Formula, Space group, Theory, Remark, Result, experiment
tetragonal Co3Cu2Be3Si, I4mm, DFT (r2SCAN), the magnetic order is undecided, maximum local magnetic moment 0.08 μB; saturation magnetization 0.00 T; absolute spin polarisation at the Fermi level 13 %; energy gain of the FM state over the most stable alternative spin configuration 0.0 meV per magnetic atom, -
trigonal Co2NiBe3, P-3m1, DFT (r2SCAN), the magnetic order is undecided, maximum local magnetic moment 0.24 μB; saturation magnetization 0.00 T; absolute spin polarisation at the Fermi level 0.0 %; energy gain of the FM state over the most stable alternative spin configuration -1 meV per magnetic atom, -
ThCo3B, R-3m, DFT (r2SCAN), -, maximum local magnetic moment 0.83 μB; saturation magnetization 0.00 T; absolute spin polarisation at the Fermi level 0.0 %; energy gain of the FM state over the most stable alternative spin configuration -19 meV per magnetic atom, -
cubic NiPS, P213, DFT (r2SCAN), the magnetic order is undecided, maximum local magnetic moment 0.45 μB; saturation magnetization 0.15 T; absolute spin polarisation at the Fermi level 45 %; energy gain of the FM state over the most stable alternative spin configuration 1 meV per magnetic atom, -
tetragonal Li2MoF5, I4/m, r2SCAN+U, -, maximum local magnetic moment 1.76 μB; saturation magnetization 0.00 T; energy gain of the FM state over the most stable alternative spin configuration -13 meV per magnetic atom, -
tetragonal KMnP, P4/nmm, r2SCAN+rVV10, -, maximum local magnetic moment 3.89 μB; saturation magnetization 0.00 T; energy gain of the FM state over the most stable alternative spin configuration -472 meV per magnetic atom, "ordered moment = 3.96 μB (powder, for Mn, 12 K, neutron diffraction)"
cubic Ir2CoGa, Fm-3m, DFT (r2SCAN), -, maximum local magnetic moment 2.07 μB; saturation magnetization 0.57 T; absolute spin polarisation at the Fermi level 65 %; energy gain of the FM state over the most stable alternative spin configuration 57 meV per magnetic atom, -
rhombohedral Li7Ba2Au, R3m, DFT (r2SCAN), -, maximum local magnetic moment 0.09 μB; saturation magnetization 0.00 T; absolute spin polarisation at the Fermi level 0.0 %, -